- NiSc in Pm-3m, (111) surface plane, spin-restricted: r2SCAN meta-GGA vacuum work function 3.31 eV
- BiSc₂ in P4/nmm: r2SCAN+rVV10 atomic volume 24.2 Å3/atom
- Ga₆FeMnN₈ in P3m1: r2SCAN meta-GGA net spin moment 0.06 μB per atom
- Th₂B₂C₃ in Pnnm: r2SCAN meta-GGA atomic volume 13.7 Å3/atom
- NbNiB in Cmcm: the RPA on formation and cohesion (on PBE's orbitals) formation energy in the random phase approximation -0.59 eV/atom, RPA cohesive energy 6.02 eV/atom
- CoSr₂O₃F in P4/nmm: r2SCAN meta-GGA ρ 5.21 g/cm³, decomposition energy ΔE_d (compound minus competing phases) 35 meV atom⁻¹, cohesive energy per atom 5.20 eV/atom
- ZnCo₂Nb in I4/mmm: r2SCAN meta-GGA maximum local magnetic moment 1.37 μ_B, magnetisation μ_0M 0.00 T, magnitude of the spin polarization at the Fermi level 0.0 %, E(lowest non-FM order) − E(FM) -95 meV per magnetic atom
- TlSe-type thallium indium selenide: HSEsol calculated band-gap energy 0.95 eV; vs measured: band gap 1.12 eV (thermal gap from electrical transport)
- Cs3GaTe3 in P-62m: r2SCAN meta-GGA net spin moment 0.00 μB per atom
- Ni₂Mn₃Si in Fd-3m, double counting: fixed, kelvin: 600: PBEsol+DMFT at 600 K with a fixed double counting magnetic-ion contribution to the states at the poorer edge of the DMFT gap (0 if there is no gap or a wide band sets it) 0.0 %
- cobaltic fluoride (CoF₃) in C2: r2SCAN meta-GGA formation enthalpy -2.12 eV/atom; vs measured: CoF3 (R-3c): formation enthalpy -790 kJ/mol (298 K)
- HfO2 in I4/mmm: GGA-PBE net spin moment 0.00 μB per atom
- Pt₂Eu₂SiP in P-6m2: GGA-PBE ρ 9.72 g/cm³, decomposition energy ΔE_d (compound minus competing phases) 36 meV atom⁻¹, cohesive energy per atom 4.93 eV/atom, DOS at the Fermi level 0.99 per eV per atom
- Th2SbI2 in R-3m: r2SCAN meta-GGA formation enthalpy -1.16 eV/atom
- ErS₂ in Pnma: HSE06 hybrid DFT (remark: 4f levels left out) calculated band-gap energy 0.00 eV
- V6Ni16Si7 in Fm-3m: r2SCAN+rVV10 (remark: the magnetic order is undecided) net spin moment 0.12 μB per atom